DFT results

r²SCAN predicts that Sc3S4 (I4/mmm) has a volume of 19.7 Å³/atom.
r²SCAN predicts that Sc2Ge3O9 (P6_3/mcm) has an energy of formation of -2.39 eV/atom.
LDA predicts that CdTi3N2 (P6_3/mmc) has a computed band gap of 0.00 eV.
r²SCAN gives the boron interstitial in cubic SrTaO3 a binding energy of one added B atom of -2.41 eV, a volume that one added B atom takes up of 4.1 Å³ and a change of the cell's net moment with one B atom added of 0.00 μB.
PBEsol predicts that BaSi (Cmcm) (compare: elements) has a volume in PBEsol of 30.05 Å³ per atom and a formation energy in PBEsol of -0.499 eV per atom. Experiment gives it a volume of 30.97 Å³/atom (diffraction) and a formation enthalpy of -100 kJ/mol (give or take 0.03, by Knudsen effusion).
vdW-DF3-opt2 predicts that PbTe2 (P-3m1) has an energy of formation of -0.07 eV/atom.
HSE06 gives CdIn4Sb4Se (R3m) a computed least direct gap of 0.32 eV and a computed band gap with spin-orbit coupling of 0.06 eV.
r²SCAN+rVV10 predicts that the (100) surface of Zr2CoP (P2_1/m) has a work function of 4.02 eV.
HSE06, as a correction to r²SCAN+rVV10 predicts that the (001) surface of DyBr2Cl (C2/m) (remark: 4f levels left out) has an ionisation energy by HSE06 of 8.17 eV and an electron affinity by HSE06 at the most stable face of 3.21 eV.
r²SCAN gives Ac6IrO12 (R-3) a largest atomic moment of 1.22 μB, a magnetisation of 0.00 T and a lead of parallel spins over the best other order of -2 meV per magnetic atom.
DD-RSH-CAM gives NiSi3P4 (I-42m) a computed band gap of 0.74 eV.
r²SCAN predicts that P4O10 (I-43m) (nonmagnetic calculation) has a computed least direct gap of 6.77 eV.
HSE06 gives La2O2Te (I4/mmm) a computed band gap of 2.80 eV.
r²SCAN gives a neutral N vacancy in ScZrN2 (R-3m) (N-rich) a defect formation energy of 4.24 eV.
HSE06 gives BaCu2Te2 (Pnma) a computed least direct gap of 1.23 eV.
r²SCAN gives Y2RhGa (Fm-3m) a net moment of 0.00 μB/atom.
r²SCAN+rVV10 predicts that the (311) surface of Ru2TiGe (Fm-3m) has a work function of 3.72 eV.
r²SCAN predicts that CeRhIn5 (P4/mmm) has a volume of 23.6 Å³/atom.
r²SCAN predicts that the chlorine interstitial in Sc5Ni4Si6 (Immm) has a binding energy of one added Cl atom of -0.61 eV, a volume that one added Cl atom takes up of 22.3 Å³ and a change of the cell's net moment with one Cl atom added of 0.00 μB.
r²SCAN+rVV10 gives Ti7MoS24 (Cm) a density of 3.37 g/cm³, an energy above competing phases of 27 meV/atom and a cohesive energy of 4.63 eV/atom.
the study of adsorption in HSE06 (starting from r²SCAN's structures) gives the (01-12) surface of Sc5Hf3N8 (R-3m) an adsorption energy of O by HSE06 of -0.244 eV.
r²SCAN predicts that HfZrC (Imma) has a density of 9.20 g/cm³, an energy above competing phases of 11 meV/atom, a cohesive energy of 7.31 eV/atom and a states at Fermi level of 0.31 per eV per atom.
HSE06+D3 gives BSe (C2/m) an energy of formation of -0.25 eV/atom.
the study of adsorption in HSE06+D4 (starting from r²SCAN's structures) predicts that the (010) surface of InGaTe3 (Cc) has an adsorption energy of CO by HSE06+D4 of -0.37 eV.